Crystal  Space group  System  Method  Volume [Å³ per atom]  experiment
wurtzite beryllium selenide  P6_3mc  -  HSE06 hybrid DFT  17.1  -
NiMn2TiO6  R-3  -  r2SCAN+U  10.2  -
MoFe3B4  Pm  -  r2SCAN meta-GGA  8.9  -
Nb4O9(O2)  P1  -  r2SCAN meta-GGA  11.8  -
BaRh2Zn2  I4/mmm  -  r2SCAN meta-GGA  19.9  -
ZnAlSbTe  P222_1  -  r2SCAN meta-GGA  29.1  -
NiPd2Hg2Al2  Cmmm  -  r2SCAN meta-GGA  15.9  -
Ca21HgSn6Te28  R-3  -  r2SCAN meta-GGA  32.5  -
HgAsO3I  R-3  -  r2SCAN+rVV10  22.2  -
MnGaAl3  Imma  -  r2SCAN meta-GGA  15.8  -
SnGe12Si4  Fd-3m  -  HSE06 hybrid DFT  26.2  -
CaGa4O7  C2/c  -  HSE06 hybrid DFT  13.6  volume 13.36 Å³/atom (diffraction)
PbZr2TiO8  I-42m  -  r2SCAN meta-GGA  11.5  -
Ga3Si4S3  P3m1  -  r2SCAN+rVV10  21.2  -
Sr7LaCu4V4O24  P-43m  -  r2SCAN meta-GGA  11.4  -
InSn4Sb  R3m  non-spin-polarized  r2SCAN meta-GGA  34.6  -
BaMg2GaAlN4  P2/m  -  r2SCAN meta-GGA  13.1  -
Ti4Ge2C3  R-3m  -  r2SCAN meta-GGA  12.5  -
BeSiAs2  P-4m2  -  r2SCAN meta-GGA  18.9  -
Pr3SmPd2Sn2O14  C2/m  -  r2SCAN meta-GGA  13.2  -
ordered In0.5Ga0.5F3  R-3  -  r2SCAN+rVV10  12.4  -
KLaNb4O12  Pmn2_1  -  r2SCAN meta-GGA  13.3  -
AlSiCN  Pmm2  -  r2SCAN meta-GGA  10.4  -
ordered Ta0.5Nb0.5Si2  Amm2  -  r2SCAN+rVV10  14.9  -